Calculated properties

Ni₃ZnB (space group Pm3̄m) / DFT (LDA) / average DOS within approximately ±0.2 eV of the Fermi level: 0.670 states/eV per atom
Mn₃FeNi₄ (space group Cmmm) / DFT (LDA) / average DOS within approximately ±0.2 eV of the Fermi level: 0.920 states/eV per atom / spin polarization near E_F: -55.08 % / largest local spin magnetic moment μ_spin: 3.354 μB
CrNbCSi (space group R3m), +1% biaxial strain in the (0001) plane / DFT-PBEsol / average DOS within approximately ±0.2 eV of the Fermi level: 0.919 states/eV per atom / ⟨v_F⟩: 2.566 10⁵ m/s / spin polarization near E_F: -9.48 % / largest local spin magnetic moment μ_spin: 0.379 μB / energy difference ΔE with respect to the unstrained lattice: 2.099 meV/atom / average in-plane stress (tensile positive): 2.828 GPa
tantalum phosphide (TaP) (space group P6̄m2), -1.2% biaxial strain in the (0001) plane / DFT (LDA) / average DOS within approximately ±0.2 eV of the Fermi level: 0.141 states/eV per atom / energy difference ΔE with respect to the unstrained lattice: 4.514 meV/atom / average in-plane stress (tensile positive): -3.964 GPa
C2GeSi (space group C2/m), at 6 GPa / DFT-PBE / average DOS within approximately ±0.2 eV of the Fermi level: 0.152 states/eV per atom
AgIn₂Sn₂ (space group I4mm), -2.25% biaxial strain in the (001) plane / revPBE / average DOS within approximately ±0.2 eV of the Fermi level: 0.450 states/eV per atom
TaN (space group P-62m) / DFT (LDA) / average DOS within approximately ±0.2 eV of the Fermi level: 0.101 states/eV per atom
TiReS2Se2, sheet / DFT-PBE / average DOS within approximately ±0.2 eV of the Fermi level: 0.319 states/eV per atom
TaOS (space group Cmmm) / revTPSS / average DOS within approximately ±0.2 eV of the Fermi level: 0.465 states/eV per atom
Gd₃AlC (space group Pm3̄m) / DFT-r2SCAN / average DOS within approximately ±0.2 eV of the Fermi level: 0.409 states/eV per atom / spin polarization near E_F: -18.52 % / largest local spin magnetic moment μ_spin: 6.828 μB
titanium monosilicide (TiSi) (space group Cmmm), started as Amm2 / DFT (LDA) / average DOS within approximately ±0.2 eV of the Fermi level: 0.548 states/eV per atom / energy relative to the Pnma phase: 228.7 meV/atom
InTe (space group Fm-3m) / DFT-PBE / average DOS within approximately ±0.2 eV of the Fermi level: 0.507 states/eV per atom / ⟨v_F⟩: 9.168 10⁵ m/s
VPtTe₄ (space group P2/m), at 4 GPa / DFT-PBEsol / average DOS within approximately ±0.2 eV of the Fermi level: 0.570 states/eV per atom / spin polarization near E_F: 42.86 % / largest local spin magnetic moment μ_spin: 1.450 μB
cubic nickel oxide / DFT-PBE (remark: not the ground state) / average DOS within approximately ±0.2 eV of the Fermi level: 0.542 states/eV per atom / ⟨v_F⟩: 2.872 10⁵ m/s / spin polarization near E_F: 9.80 % / largest local spin magnetic moment μ_spin: 1.468 μB [experiment: ordered moment = 1.9 μB (rhombohedrally distorted rocksalt, antiferromagnetic, for Ni, 7.7 K, neutron powder diffraction)]
NiCoO₂ (space group R3̄m) / DFT-PBEsol (remark: doubtful) / average DOS within approximately ±0.2 eV of the Fermi level: 0.454 states/eV per atom
CoPtPdNi (space group Pmmm) / DFT-r2SCAN / average DOS within approximately ±0.2 eV of the Fermi level: 0.941 states/eV per atom / ⟨v_F⟩: 3.523 10⁵ m/s / spin polarization near E_F: -69.81 % / largest local spin magnetic moment μ_spin: 2.222 μB
Al₂TeS (space group Fmmm), at 2 GPa / DFT-PBEsol / average DOS within approximately ±0.2 eV of the Fermi level: 0.131 states/eV per atom
Pd (space group Fm-3m) / WC / average DOS within approximately ±0.2 eV of the Fermi level: 2.258 states/eV per atom / ⟨v_F⟩: 2.783 10⁵ m/s
AlB2-type NbB2 (space group P6/mmm), at 5 GPa / rSCAN / average DOS within approximately ±0.2 eV of the Fermi level: 0.321 states/eV per atom / ⟨v_F⟩: 8.682 10⁵ m/s
AsGaSe2Te (space group R3m) / PBE+D3(BJ) / average DOS within approximately ±0.2 eV of the Fermi level: 0.168 states/eV per atom
indium antimonide (InSb) (space group P4/mmm) / DFT-PBEsol / average DOS within approximately ±0.2 eV of the Fermi level: 0.534 states/eV per atom / ⟨v_F⟩: 10.86 10⁵ m/s
Ga₃As₂Sb (space group P3m1), on the lattice of In3As2Sb / DFT-PBEsol / average DOS within approximately ±0.2 eV of the Fermi level: 0.069 states/eV per atom / modulus of rigidity (Hill average): 25.25 GPa / E_VRH: 52.23 GPa / elastic stiffness coefficient c11: 53.02 GPa / elastic stiffness coefficient c12: 3.53 GPa / elastic stiffness coefficient c13: -0.58 GPa
PdNi (space group P6̄m2) / DFT (LDA) / average DOS within approximately ±0.2 eV of the Fermi level: 1.968 states/eV per atom / ⟨v_F⟩: 2.153 10⁵ m/s / spin polarization near E_F: -79.36 % / largest local spin magnetic moment μ_spin: 0.792 μB
PtNi₅ (space group P3̄m1) / DFT-PBEsol / average DOS within approximately ±0.2 eV of the Fermi level: 1.639 states/eV per atom / spin polarization near E_F: -77.17 % / largest local spin magnetic moment μ_spin: 0.673 μB
Re₂Se₃Te (space group P3m1) / DFT (LDA) / average DOS within approximately ±0.2 eV of the Fermi level: 0.856 states/eV per atom / largest local spin magnetic moment μ_spin: 0.000 μB
BiCoO₂S (space group Pmm2) / LDA+U (remark: not the ground state) / average DOS within approximately ±0.2 eV of the Fermi level: 0.310 states/eV per atom / spin polarization near E_F: -29.97 % / largest local spin magnetic moment μ_spin: 1.982 μB
Ag₂CoSn (space group P4/nmm) / DFT-PBEsol / average DOS within approximately ±0.2 eV of the Fermi level: 0.468 states/eV per atom
W₂Mo (space group P3̄m1), -0.75% biaxial strain in the (0001) plane / WC / average DOS within approximately ±0.2 eV of the Fermi level: 0.497 states/eV per atom / ⟨v_F⟩: 8.027 10⁵ m/s
Pt₂Si₃C₃Sn₂ (space group P3m1), +2.4% biaxial strain in the (11-20) plane, other dimensions held / DFT-r2SCAN / average DOS within approximately ±0.2 eV of the Fermi level: 0.285 states/eV per atom
ZrTaC2 (space group P4/mmm) / DFT-PBEsol / average DOS within approximately ±0.2 eV of the Fermi level: 0.283 states/eV per atom / ⟨v_F⟩: 7.438 10⁵ m/s / modulus of rigidity (Hill average): 212.2 GPa / E_VRH: 511.6 GPa / elastic stiffness coefficient c11: 547.9 GPa / elastic stiffness coefficient c12: 196.9 GPa
fcc platinum / DFT-PBE / average DOS within approximately ±0.2 eV of the Fermi level: 1.792 states/eV per atom / ⟨v_F⟩: 4.323 10⁵ m/s / modulus of rigidity (Hill average): 65.66 GPa / E_VRH: 181.2 GPa / elastic stiffness coefficient c11: 316.6 GPa / elastic stiffness coefficient c12: 219.2 GPa [experiment: shear modulus = 64.2 GPa, Young's modulus = 168 GPa (293 K), C11 = 347 GPa (cubic, single crystal, 298 K), C12 = 250.7 GPa (single crystal, 300 K)]
HfNbO₄ (space group P4̄m2), +2% biaxial strain in the (001) plane / rev-vdW-DF2 (remark: doubtful: the average over energy may be far from the value at the Fermi level itself, and can even change the other way) / average DOS within approximately ±0.2 eV of the Fermi level: 0.651 states/eV per atom